tetragonal In5SnIrSi2O8S in I4, no. 79 was studied in r2SCANh, where its V/N equals 15.0 Å³ per atom.
Within Boltzmann equation in PET-OMat, on a structure that the potential relaxed and DFT didn't, monoclinic potassium aluminum vanadium oxide K6AlVO6 in Cm, no. 8 (temperature: 300) is found to have a mean relative phonon linewidth at 300 K (BTE, machine-learning potential) of 8.90 %.
Within DFT-r2SCAN, trigonal calcium manganese niobium oxide CaMn2Nb3O9 in P3c1, no. 158 is found to have a compression modulus of 186 GPa.
Na14Ho13F53 in P1 was studied in r2SCAN0, where its calculated density equals 5.61 g/cc and its energy above the lowest-energy combination of other phases equals 27 meV/atom.
Within r2SCAN+rVV10, orthorhombic mercury cadmium beryllium telluride HgCd2BeTe4 in Pmm2, no. 25 is found to have a theoretical band gap of 0.98 eV.
RbSnBi in P63mc was studied in DFT-r2SCAN, where its κ_lat along the a axis at 300 K from the phonon Boltzmann equation in r2SCAN equals 1.61 W m-1 K-1, its b-axis lattice thermal conductivity at 300 K from the Boltzmann transport equation with r2SCAN equals 1.61 W m-1 K-1, its κ_ph ∥ c (300 K, BTE, r2SCAN) equals 1.13 W m-1 K-1, its Λ_50 at 300 K (phonon BTE, r2SCAN) equals 19.2 nm, its isotopically pure average lattice thermal conductivity at 300 K (r2SCAN, BTE) equals 1.46 W m-1 K-1 and its Γ_4ph/Γ_total of heat-carrying phonons at 300 K (r2SCAN, BTE) equals 14.8 %.
monoclinic cobalt iron iridium sulfide CoFe3IrS13 in P21, no. 4 was studied in DFT-r2SCAN, where its V/N equals 15.8 Å³ per atom.
tetragonal hafnium zirconium oxide HfZrO4 in P-4m2, no. 115 was studied in r2SCAN, of the electrons alone, at long wavelengths, where its optical anisotropy Δn equals 0.121 and its refractive index n equals 2.214.
Within Boltzmann equation in PET-MAD, on a structure that the potential relaxed and DFT didn't, tetragonal In5AsP4 in I-4m2, no. 119 (temperature: 300) is found to have a mean phonon thermal conductivity κ_ph at 300 K from the Peierls-Boltzmann equation with a learned interatomic potential of 33.15 W m-1 K-1, a maximum directional lattice thermal conductivity κ_lat at T = 300 K (BTE with MLIP force constants) of 37.44 W m-1 K-1, a lowest directional lattice thermal conductivity at 300 K from the Boltzmann transport equation with a machine-learning interatomic potential of 24.58 W m-1 K-1, a max-to-min anisotropy ratio of the phonon thermal conductivity at 300 K from BTE calculations with a machine-learned force field of 1.52, a direction-averaged LTC in the isotopically pure limit at 300 K (MLP-based phonon BTE) of 33.26 W m-1 K-1 and a mean relative phonon linewidth at 300 K (BTE, machine-learning potential) of 0.60 %.
In the lab, ScPO4 (I41/amd) shows a volume of 10.43 Å³/atom (diffraction). xenotime-type ScPO4 was studied in DFT-r2SCAN, where its V/N equals 10.5 Å³ per atom.
In the lab, Cr2O3 (corundum, R-3c) shows a smallest direct gap of 3.2 eV (film, 300 K, UV-Vis-IR absorption). Within DFT-HSE06, Cr2O3 in R-3c is found to have a theoretical minimum direct band gap of 4.56 eV.
Within r2SCAN+D4, monoclinic gold selenide AuSe in P21/c, no. 14 is found to have an energy above the lowest-energy combination of other phases of 26 meV/atom and a total DOS at the Fermi energy of 0.11 per eV per atom.